r²SCAN gives Fe4HfN5 (space group I-4) a density of 6.68 g/cm³, a cohesive energy of 5.37 eV/atom and a states at Fermi level of 0.333 per eV per atom.
PBE linear response, Monte Carlo gives tetrataenite (FeNi) (transition: Curie) a Curie temperature by linear response of 1125 K. Experimentally, FeNi (Fm-3m) has a Curie temperature of 753 K.
r²SCAN predicts that FeCoSi (space group Immm) has a net moment of 1.0 μB/atom.
r2SCAN+U+rVV10 gives Rb2MnTiCl6 (space group C2/m) an energy of formation of -2.0 eV/atom.
r2SCAN+U gives CoSiO3 (space group R-3) a largest atomic moment of 2.57 μB, a magnetisation of 0.00 T and a lead of parallel spins over the best other order of -6 meV per magnetic atom.
RPBE gives KNa2Sb (space group Fm-3m) (compare: mixture) a volume in RPBE of 31.34 Å³ per atom and a formation energy in RPBE of -0.416 eV per atom.
GGA-PBE gives KAlPCl7 (space group R3) a density of 1.49 g/cm³, an energy above competing phases of 36 meV/atom and a cohesive energy of 3.13 eV/atom.
r²SCAN predicts that Mn2Pd4AlSb (space group P4/mmm) has a net moment of 1.1 μB/atom.
HSE06 predicts that NaMn4HO4 (space group I-4) has a largest atomic moment of 3.86 μB, a magnetisation of 0.00 T and a lead of parallel spins over the best other order of -177 meV per magnetic atom.
GGA-PBE gives DyPdTl (space group P-62m) a volume of 23 Å³/atom. Experiment gives it a volume of 21.39 Å³/atom (diffraction).
GGA-PBE gives MnCoRhGe (space group F-43m) a largest atomic moment of 3.32 μB, a magnetisation of 1.12 T, a size of the spin polarisation at Fermi level of 96 % and a lead of parallel spins over the best other order of 95 meV per magnetic atom. As measured, it has a saturation moment per atom of 1.225 μB (LiMgPdSn-type (Y-type) cubic Heusler, 5 K, vibrating sample magnetometry up to 50 kOe).
r2SCAN+rVV10 predicts that As8S14 (space group P-1) has a net moment of 0.0 μB/atom.
r2SCAN+rVV10 predicts that CsNiTaTeSe2 (space group Cmcm) has a net moment of 0.0 μB/atom.
HSE06 predicts that Na3TaS4 (space group P-43m) has a calculated band gap of 4.3 eV.
r²SCAN gives cubic perovskite TlNiF3 (space group Pm-3m) a density of 7.84 g/cm³, an energy above competing phases of -7 meV/atom and a cohesive energy of 4.02 eV/atom.
r²SCAN predicts that Au3In2Sn4 (space group Imm2) has a volume of 25 Å³/atom.